First-principles data

SevenNet-0 (machine-learned potential) run on CuSe (P63/mmc), (10-10) surface, 13.4 Å film finished: surface energy = 0.29 J/m2
DFT-PBEsol run on (11-20) CdSiNSb surface (#156), slab thickness = 7.8 Å (remark: doubtful: it includes the strain energy of another functional's geometry) finished: surface energy = 0.40 J/m2
DFT (LDA) run on MoVTe4 (#51), sheet, 1-layer finished: density of states within about 0.2 eV of the Fermi level = 0.686 states/eV per atom
DFT (LDA) run on CrPtSe4 (P-3m1), Sb substituting for Se (next to 3 Cr), 1 in 16 finished: density of states within about 0.4 eV of the Fermi level = 0.342 states/eV per atom, spin polarisation near the Fermi level = 27.01 %, net spin moment of the cell = 9.468 μB, largest spin moment on one atom = 2.601 μB
DFT-r2SCAN run on A15 V3Si (Pm-3n), neutral Si-on-V antisite, 32-atom cell (remark: doubtful: the average over energy may be far from the value at the Fermi level itself, and can even change the other way) finished: density of states within about 0.4 eV of the Fermi level = 0.916 states/eV per atom
DFT-PBE run on In2PSb (Cm) (remark: doubtful) finished: elastic Debye temperature = 228.4 K
HSE06@PBE run on 2H-WSSe, sheet, number of layers: 3 finished: calculated band gap = 0.92 eV; vs measured: WSSe (P3m1): optical gap = 1.9 eV (film, 1 layer, 0 K, photoluminescence)
MACE-MPA-0 (machine-learned potential) run on Cs2NaScI6 (Fm-3m), (110) surface, 16.8 Å film finished: surface energy = 0.09 J/m2